First-principles data

NbPd2Al (space group P6_3/mmc) | AM05 | electronic DOS in a window of about ±0.2 eV centered on the Fermi energy: 0.682 states/eV per atom
Pt2PdNiSi4 (space group Pm) | MACE-MPA-0 (machine-learned potential) (remark: without LO-TO splitting) | highest optical phonon frequency at Γ: 392 1/cm
PbMg7S6Se2 (space group P3m1) | r²SCANh | volume per atom: 24.7 Å3/atom
AuS2Cl (space group C222_1), +1% [100] uniaxial strain | DFT (LDA) | direction-averaged hole mass mh (harmonic mean): 1.415 m_e | optical transition energy (median): 2.237 eV | E(ε) − E(0): 0.699 meV atom⁻¹ | σ (uniaxial, tension positive): 1.042 GPa
Nb4LiAlC2 (space group P-6m2) | PBEsol+DMFT | largest paramagnetic-state d-shell local moment at long times: 0.136 μB | largest equal-time local magnetic moment of any d shell: 1.707 μB | m*/m_band: 1.098
Si (space group Ia-3) | DFT-r2SCAN | volume per atom: 18.4 Å3/atom [lab value: volume 18.26 Å³/atom (diffraction)]
AgAuGa2Se4 (space group I-4), +1.5% uniaxial strain along [100] | DFT-HSE06 | length of lattice vector c: 11.10 angstrom | calculated density: 6.341 g/cc | avg. NN distance rNN: 2.482 angstrom | shortest Ag nearest-neighbour distance: 2.655 angstrom | d_max from Ag to its first coordination shell: 2.656 angstrom | average strain perpendicular to the loading direction: -0.598 %
CoPtSe4 (space group P2/m) | SOGGA11 | electronic DOS in a window of about ±0.4 eV centered on the Fermi energy: 0.425 states/eV per atom
IrSnSe4 (space group P2/m) | rVV10 | electronic DOS in a window of about ±0.2 eV centered on the Fermi energy: 0.454 states/eV per atom
KLiTlAs (space group R3m) | DFT-PBEsol | direction-averaged hole mass mh (harmonic mean): 0.471 m_e | Voigt–Reuss–Hill shear modulus: 11.64 GPa | Young's modulus (Voigt–Reuss–Hill average): 29.47 GPa | c11: 46.33 GPa | c12: 16.18 GPa
GeH2F2 (space group C2/m) | r²SCAN+rVV10 (remark: doubtful) | calculated density: 2.766 g/cc | length of lattice vector c: 6.332 angstrom | β (conventional cell): 105.5 deg | ⟨d⟩ from the F site to its 4 NNs: 2.334 angstrom
CaFeOTe (space group P21/m), +2% biaxial strain in the (001) plane | DFT-r2SCAN | a-axis lattice constant: 4.172 angstrom | b-axis lattice constant: 6.113 angstrom | length of lattice vector c: 6.972 angstrom | calculated density: 4.688 g/cc | avg. NN distance rNN: 2.314 angstrom | shortest Ca nearest-neighbour distance: 2.353 angstrom
Mg2GeS4 (space group P-3m1) | MACE-MPA-0 (machine-learned potential) | bulk elastic modulus: 54 GPa
WAlS4 (space group Cmmm) | r²SCAN+rVV10 | computed E_gap: 0.00 eV
WNi7 (space group P-6m2) | DFT-r2SCAN | a-axis lattice constant: 5.012 angstrom | length of lattice vector c: 4.066 angstrom | calculated density: 11.17 g/cc | avg. NN distance rNN: 2.479 angstrom | shortest Ni nearest-neighbour distance: 2.459 angstrom | d_max from Ni to its first coordination shell: 2.552 angstrom
V5Se4 (space group I4/m), +3% [100] uniaxial strain | DFT-PBEsol | volume per atom: 15.6 Å3/atom
BaLiSeF (space group P4/nmm) | DFT-r2SCAN | electron effective mass: 0.62 m_e
SrLaZn2Si2 (space group P-3m1), (0001) biaxial strain, ε = +0.75% | SG4 | volume per atom: 22.6 Å3/atom
Ga4TeSeS2, sheet, uniaxial ε = +0.75% along the shortest lattice translation | DFT-PBEsol (remark: doubtful) | electron affinity χ: 4.13 eV
ZrSeTe (space group P2_1/m) | r²SCAN+D3(BJ) | electronic DOS in a window of about ±0.2 eV centered on the Fermi energy: 0.085 states/eV per atom
NaCd2InS4 (space group Cm) | MACE-MPA-0 (machine-learned potential) | lowest zone-centre optic mode frequency (negative when imaginary): 33.19 1/cm
Sr3ZnO4 (space group Pm-3m) | DFT-PBEsol | volume per atom: 15.4 Å3/atom
CdHg3Ge2Si2P8 (space group C2) | vdW-DF-cx | computed E_gap: 0.00 eV
Mn2CrGa3 (space group P4/mmm) | DFT-PBEsol (remark: not the ground state) | volume per atom: 12.8 Å3/atom